{"formula": "rhombohedral NiB4", "sg": "R-3m", "xc": "DFT-LDA", "volume [Å³ per atom]": 7.0}
{"formula": "orthorhombic Al5PAs3Sb", "sg": "C222", "case": "C2 ordered phase, 40% dissimilar pairs", "xc": "r2SCAN meta-GGA", "hole mass (harmonic mean over directions) [m_e]": 0.276}
{"formula": "cubic Sr2ZrTaO6", "sg": "Fm-3m", "xc": "DFT (PBEsol)", "Poisson's ratio (Hill average)": 0.301, "longitudinal speed of sound in a polycrystal [km/s]": 6.587, "transverse speed of sound in a polycrystal [km/s]": 3.514, "elastic Debye temperature [K]": 490.7}
{"formula": "tetragonal CaRhCoP2", "sg": "I-4m2", "case": "under 12 GPa", "xc": "PBEsol+DMFT", "calculated band gap [eV]": 0.00}
{"formula": "36H-SiC", "sg": "P3m1", "case": "+4.5% uniaxial strain along [0001]", "xc": "PET-OMAD-S (machine-learned potential)", "volume [Å³ per atom]": 10.7, "experiment": "unstrained SiC (P3m1): volume 10.33 Å³/atom (diffraction)"}
{"formula": "orthorhombic KLaZr2O6", "sg": "Amm2", "xc": "BLYP", "mean electron mass [electron masses]": 0.74}
{"formula": "monoclinic C4H8Cl2N8Zn", "sg": "P2_1/c", "case": "under 1.5 GPa", "xc": "rVV10", "hole mass (harmonic mean over directions) [m_e]": 7.178}
{"formula": "trigonal Ga2AlBP3Sb", "sg": "P3m1", "xc": "r2SCAN+D3(BJ)", "calculated band gap [eV]": 0.00}
{"formula": "tetragonal WAs2", "sg": "I4/mcm", "xc": "SevenNet-l3i5 (machine-learned potential)", "bulk modulus [GPa]": 159}
{"formula": "rutile TiO2", "xc": "DFT-LDA", "energy relative to the P63/mmc structure [meV/atom]": -227.7}
{"formula": "orthorhombic Zr2N2Te", "sg": "Immm", "xc": "r2SCAN meta-GGA", "volume [Å³ per atom]": 19.7}
{"formula": "orthorhombic Mn3P", "sg": "Cmcm", "case": "uniaxial strain ε = -2.4% along [010]", "xc": "PBEsol+DMFT", "calculated band gap [eV]": 0.00, "experiment": "unstrained Mn3P (I-4): band gap 0 eV (a metal, no gap)"}
{"formula": "tetragonal Hf8GaN4", "sg": "I4/m", "xc": "MACE-MPA-0 (machine-learned potential)", "volume [Å³ per atom]": 15.3}
{"formula": "rhombohedral YCuO3", "sg": "R-3c", "case": "(0001) in-plane biaxial strain of +0.8%", "xc": "DFT (PBEsol)", "density of states within about 0.2 eV of the Fermi level [states/eV per atom]": 0.252, "energy relative to the unstrained cell [meV/atom]": 1.208, "mean in-plane stress, positive in tension [GPa]": 2.688}
{"formula": "tetragonal TiNbV2N4", "sg": "P4/mmm", "xc": "r2SCAN meta-GGA", "volume [Å³ per atom]": 9.5}
{"formula": "orthorhombic Cd4SeTeS2", "sg": "Amm2", "case": "(100) in-plane biaxial strain of +1.6%", "xc": "DFT-LDA", "energy relative to the unstrained cell [meV/atom]": 3.694, "mean in-plane stress, positive in tension [GPa]": 1.306}
{"formula": "Nb3Mo2Ru", "sg": "Cmmm", "case": "+0.75% biaxial strain in the (001) plane", "xc": "DFT (PBEsol)", "density of states within about 0.4 eV of the Fermi level [states/eV per atom]": 0.590, "energy relative to the unstrained cell [meV/atom]": 2.347, "mean in-plane stress, positive in tension [GPa]": 3.450}
{"formula": "Ca4MgIn3", "sg": "R-3m", "xc": "DFT (PBEsol)", "bulk modulus [GPa]": 36}
{"formula": "Al3SbO7", "sg": "R3m", "case": "on the lattice of Al3PO7", "xc": "r2SCAN meta-GGA", "elastic Debye temperature [K]": 519.5}
{"formula": "Na2Ga2SeTe3", "sg": "Fmm2", "case": "+1.2% biaxial strain in the (010) plane", "xc": "DFT (PBEsol)", "hole mass (harmonic mean over directions) [m_e]": 0.483, "energy relative to the unstrained cell [meV/atom]": 1.297, "mean in-plane stress, positive in tension [GPa]": 0.747}
{"formula": "cubic Co2InGe", "sg": "Fm-3m", "xc": "PBEsol+DMFT", "largest lasting moment of a d shell in the paramagnet [μB]": 0.424, "largest instantaneous moment of a d shell [μB]": 1.398, "mass enhancement of the quasiparticles": 1.818}
{"formula": "monoclinic C10H16N2O3S4", "sg": "C2/c", "xc": "r2SCAN+D3(BJ)", "lowest optical phonon at the zone centre (negative if imaginary) [cm⁻¹]": 32.89}
{"formula": "orthorhombic Cu2InAlSe4", "sg": "Aem2", "xc": "WC", "remark": "doubtful: it includes the strain energy of another functional's geometry", "energy relative to the I-42m order [meV/atom]": 30.45}
{"formula": "trigonal Ru3Rh2Co7", "sg": "P3m1", "xc": "DFT (PBEsol)", "density of states within about 0.4 eV of the Fermi level [states/eV per atom]": 1.135, "spin polarisation near the Fermi level [%]": -13.33, "largest spin moment on one atom [μB]": 1.817}
{"formula": "hexagonal BaNiO3", "sg": "P6_3mc", "xc": "DFT (PBEsol)", "lattice constant a [Å]": 5.587, "lattice constant c [Å]": 4.792, "density [g/cm³]": 6.256, "mean distance to the nearest neighbour [Å]": 2.054, "experiment": "a = 5.631, c = 4.808 Å (diffraction)"}
{"formula": "monoclinic Hf3Ta2N5", "sg": "C2/m", "xc": "PET-OMAD-S (machine-learned potential)", "volume [Å³ per atom]": 11.0}
{"formula": "monoclinic In6Te2S", "sg": "C2/m", "xc": "r2SCAN meta-GGA", "density of states within about 0.2 eV of the Fermi level [states/eV per atom]": 0.274}
{"formula": "cubic Li2CuIn", "sg": "F-43m", "xc": "MACE-MPA-0 (machine-learned potential)", "volume [Å³ per atom]": 16.0}
{"formula": "chalcopyrite MgSiP2", "case": "uniaxial strain ε = -3% along [110]", "xc": "B1WC", "calculated band gap [eV]": 2.17, "experiment": "unstrained MgSiP2 (chalcopyrite, I-42d): band gap 2.03 eV (298 K, pseudodirect, E perpendicular to c, photoconductivity)"}
{"formula": "orthorhombic Ti2W2Co2NiPt", "sg": "Cmmm", "case": "(001) in-plane biaxial strain of +0.5%", "xc": "r2SCAN meta-GGA", "volume [Å³ per atom]": 13.5}
{"formula": "ZnCuAl4O8", "sg": "F-43m", "case": "at 8 GPa", "xc": "r2SCAN meta-GGA", "net moment [μB per atom]": 0.07}
{"formula": "Ta2Cu", "sg": "Fmmm", "xc": "MACE-MPA-0 (machine-learned potential)", "energy of formation [eV per atom]": 0.06}